Simulation summary

DFT-PBEsol predicts that Ta2Mo3C5 (space group P-6m2, hexagonal) has a cell length a of 2.940 Å and a lattice parameter c of 14.18 Å.

DFT-PBEsol predicts that Cu substituting for Mg (site 1 of 2) in Mg2SnSiN4 (space group I-4) (1 in 8) has a cell length a of 4.690 Å, a lattice parameter c of 8.812 Å, a mean dopant–neighbour distance over the 4 closest atoms of 2.041 Å and a relative change in mean atomic volume of -0.708 %.

DFT (r2SCAN) gives TaSiC2 (space group P3m1, trigonal) a cell length a of 3.214 Å and a lattice parameter c of 21.90 Å.

DFT-PBE gives Ta3Ge2Si4 (space group C2, monoclinic) a cell length a of 4.874 Å, a b of 8.442 Å, a lattice parameter c of 6.664 Å, a density of 9.694 g/cc, an avg. NN distance rNN of 2.598 Å and an interaxial angle β in the conventional cell of 90.09 degrees.

DFT-PBE gives germanium at the vanadium position (Ge_V) in GaVC2 (space group R3m, rhombohedral) (1 in 7) a cell length a of 3.307 Å, a lattice parameter c of 15.87 Å, a mean dopant–neighbour distance over the 4 closest atoms of 2.014 Å and a relative change in mean atomic volume of 0.679 %.

DFT-PBEsol gives Al2AsSb (space group R3m, rhombohedral) a cell length a of 4.190 Å and a lattice parameter c of 20.57 Å.

DFT-PBE predicts that copper at the magnesium position (Cu_Mg) (site 2 of 2) in MgZn3O4 (space group Cm, monoclinic) (1 in 4) has a cell length a of 21.84 Å, a b of 3.280 Å, a lattice parameter c of 5.673 Å, a mean dopant–neighbour distance over the 4 closest atoms of 2.010 Å and a relative change in mean atomic volume of -0.036 %.

DFT (r2SCAN) gives antimony at the lead position (Sb_Pb) in La5Pb3 (space group P63/mcm, hexagonal) (1 in 12) a cell length a of 9.594 Å, a lattice parameter c of 7.085 Å, a mean dopant–neighbour distance over the 11 closest atoms of 3.603 Å and a relative change in mean atomic volume of -0.621 %.

DFT-PBE predicts that germanium at the gallium position (Ge_Ga) in InGaPSb (space group R3m, rhombohedral) (1 in 7) has a cell length a of 4.303 Å, a lattice parameter c of 21.36 Å, a mean dopant–neighbour distance over the 4 closest atoms of 2.732 Å and a relative change in mean atomic volume of 0.478 %.

DFT-PBEsol predicts that TlBiSeTe (space group R3m, rhombohedral) has a cell length a of 4.366 Å and a lattice parameter c of 22.97 Å.

DFT-PBEsol gives Ba2PCl (space group R-3m) a cell length a of 4.587 Å and a lattice parameter c of 22.34 Å. Experimentally, it has a = 4.631, c = 22.71 Å (diffraction).

DFT-PBEsol predicts that gallium at the zinc position (Ga_Zn) (site 3 of 3) in MgZnO2 (space group C2, monoclinic) (1 in 9) has a cell length a of 4.582 Å, a b of 13.69 Å, a lattice parameter c of 4.572 Å, a mean dopant–neighbour distance over the 4 closest atoms of 1.892 Å and a relative change in mean atomic volume of 0.789 %.